Computed values

| Formula | Space group | Functional | Cell volume per atom [A^3/atom] | experimental value |
|---|---|---|---|---|
| MnS2 | P-1, #2 | PBE+D3(BJ) | 15.6 | MnS2 (Pa-3): volume = 18.76 Å³/atom (diffraction) |
| ordered InAs0.25Sb0.75 | P-43m, #215 | PBE+D3(BJ) | 33.4 | - |
| MoPt | Pmma | DFT-PBEsol | 14.9 | - |
| A-Ce2O3 | - | PET-OMat-S (machine-learned potential) | 15.4 | Ce2O3 (P321): volume = 15.80 Å³/atom (diffraction) |
| Li4Sc2BiSbS8 | P-1, #2 | MACE-MPA-0 (machine-learned potential) | 19.7 | - |
| orthorhombic LaScO3 | Pnma, #62 | r²SCAN+D3(BJ)-ATM | 13.2 | volume = 13.31 Å³/atom (diffraction) |
| Se2S | C2, #5 | DFT (LDA) | 21.8 | - |
| ZnCd3Sn2O8 | Pm | MACE-MPA-0 (machine-learned potential) | 12.8 | - |
| CoPd | P-6m2 | MACE-MPA-0 (machine-learned potential) | 13.4 | - |
| InAl2P2As | P3m1 | DFT-PBEsol | 22.9 | - |
| hexagonal ZnSe | - | CHGNet 0.3.0 (machine-learned potential) | 23.7 | volume = 22.39 Å³/atom (diffraction) |
| Cd2PCl | P3m1 | DFT-PBE | 29.2 | - |